{"formula": "Li2FeO3", "sg": "Cmc21", "xc": "PBEsol0", "largest atomic spin magnetic moment [Bohr magnetons]": 3.300}
{"formula": "CeB6 (cerium hexaboride)", "sg": "Pm-3m, #221", "xc": "LDA", "largest atomic spin magnetic moment [Bohr magnetons]": 1.259, "lab value": "ordered moment 0.7 μB (CaB6 type, for Ce, 1.3 K)"}
{"formula": "CuMnO2", "sg": "P-1", "xc": "optB88-vdW", "largest atomic spin magnetic moment [Bohr magnetons]": 3.487, "lab value": "ordered moment 3.05 μB (triclinic, magnetically ordered, powder, for Mn, earlier neutron diffraction)"}
{"formula": "Cu2Cr2V2O11", "sg": "C2/m, #12", "xc": "r2SCAN", "largest atomic spin magnetic moment [Bohr magnetons]": 1.740}
{"formula": "WReTe4", "sg": "P-6m2, #187", "case": "under 0.5 GPa", "xc": "HSEsol", "largest atomic spin magnetic moment [Bohr magnetons]": 0.849}
{"formula": "GdAuSi2", "sg": "Immm, #71", "xc": "PBE+U", "largest atomic spin magnetic moment [Bohr magnetons]": 6.920}
{"formula": "Mn2PCl", "sg": "P4mm, #99", "xc": "TPSS", "largest atomic spin magnetic moment [Bohr magnetons]": 3.568}
{"formula": "BiVS4", "sg": "P2/m", "xc": "LDA", "largest atomic spin magnetic moment [Bohr magnetons]": 0.003}
{"formula": "TaVO4", "sg": "Cmmm", "case": "on the lattice of TaNbO4", "xc": "PBE", "remark": "doubtful", "largest atomic spin magnetic moment [Bohr magnetons]": 1.711}
{"formula": "EuTe (europium monotelluride)", "sg": "Fm-3m, #225", "case": "+2% [111] uniaxial strain", "xc": "WC", "largest atomic spin magnetic moment [Bohr magnetons]": 7.032, "lab value": "unstrained EuTe (NaCl type, Fm-3m): ordered moment 6.94 μB (for Eu, extrapolated to 0 K)"}
{"formula": "MgMnV4O8", "sg": "Imm2, #44", "xc": "PBE+U", "largest atomic spin magnetic moment [Bohr magnetons]": 4.550}
{"formula": "LuV6Si6", "sg": "P6/mmm, #191", "xc": "PBE", "largest atomic spin magnetic moment [Bohr magnetons]": 0.000}
{"formula": "rokühnite (H4FeO2Cl2)", "xc": "HSEsol", "largest atomic spin magnetic moment [Bohr magnetons]": 3.672}
{"formula": "Bi2RuFeO6", "sg": "R3", "xc": "PBE", "largest atomic spin magnetic moment [Bohr magnetons]": 3.526}
{"formula": "VCrCl6", "case": "2D slab, uniaxially strained in-plane by +1%, normal to a shortest lattice vector", "xc": "PBE", "largest atomic spin magnetic moment [Bohr magnetons]": 2.714}
{"formula": "Mg7FeRh3Cu3", "sg": "P6_3/mmc, #194", "xc": "PBE", "largest atomic spin magnetic moment [Bohr magnetons]": 2.150}
{"formula": "orthorhombic perovskite TiFeO3", "xc": "PBEsol", "largest atomic spin magnetic moment [Bohr magnetons]": 3.342, "relative energy vs. the R-3 polymorph [meV/atom]": 104.0, "lab value": "TiFeO3 (ilmenite, R-3): ordered moment 4 μB (for Fe)"}
{"formula": "Cd3MnAs2I2", "sg": "P3m1, #156", "case": "+2% [1-100] uniaxial strain", "xc": "PBE", "largest atomic spin magnetic moment [Bohr magnetons]": 4.114}
{"formula": "TlMnO2F2", "sg": "C2/c, #15", "xc": "PBE+U", "largest atomic spin magnetic moment [Bohr magnetons]": 3.900}
{"formula": "MoVS3Te", "sg": "P3m1", "xc": "HSEsol", "largest atomic spin magnetic moment [Bohr magnetons]": 1.116}
{"formula": "CuZnO2", "sg": "P-6m2, #187", "xc": "PBE", "remark": "doubtful", "largest atomic spin magnetic moment [Bohr magnetons]": 0.111}
{"formula": "Zr3Ni2Si3", "sg": "Cmcm, #63", "xc": "PBE", "largest atomic spin magnetic moment [Bohr magnetons]": 0.000}
{"formula": "LiFeSnO4", "sg": "Imma", "xc": "PBE+U", "largest atomic spin magnetic moment [Bohr magnetons]": 4.300}
{"formula": "V2WMoS8", "sg": "P-6m2", "case": "+1.5% biaxial strain in the (0001) plane", "xc": "HSE06", "largest atomic spin magnetic moment [Bohr magnetons]": 1.171}
{"formula": "La3FeAl2O9", "sg": "P4/mmm, #123", "xc": "LDA", "remark": "doubtful", "largest atomic spin magnetic moment [Bohr magnetons]": 1.949}
{"formula": "MnVO3", "sg": "R-3, #148", "xc": "HSE06", "largest atomic spin magnetic moment [Bohr magnetons]": 4.041}
{"formula": "Ni2Ge (dinickel germanide)", "sg": "P6_3/mmc, #194", "case": "with the lattice vectors of Ni2Si", "xc": "LDA", "largest atomic spin magnetic moment [Bohr magnetons]": 0.000}
{"formula": "Ba2LaRuO6", "sg": "R-3", "xc": "PBE", "largest atomic spin magnetic moment [Bohr magnetons]": 1.548, "lab value": "Ba2LaRuO6 (P-1): ordered moment 1.96 μB (powder, for Ru, neutron diffraction)"}
{"formula": "La2TiBiO6", "sg": "R3, #146", "xc": "PBE", "largest atomic spin magnetic moment [Bohr magnetons]": 0.347}
{"formula": "Bi2CoNiO6", "sg": "P4mm, #99", "xc": "HSE06", "largest atomic spin magnetic moment [Bohr magnetons]": 1.157}
{"formula": "MnS (manganese monosulfide)", "sg": "R-3m, #166", "xc": "PBE", "largest atomic spin magnetic moment [Bohr magnetons]": 4.084, "lab value": "MnS (α, Fm-3m): ordered moment 5 μB (for Mn, low temperature, neutron diffraction)"}
{"formula": "MnPt2Pd9", "sg": "P-3m1, #164", "case": "with the lattice vectors of MnPt2Ni9", "xc": "PBEsol", "largest atomic spin magnetic moment [Bohr magnetons]": 3.282}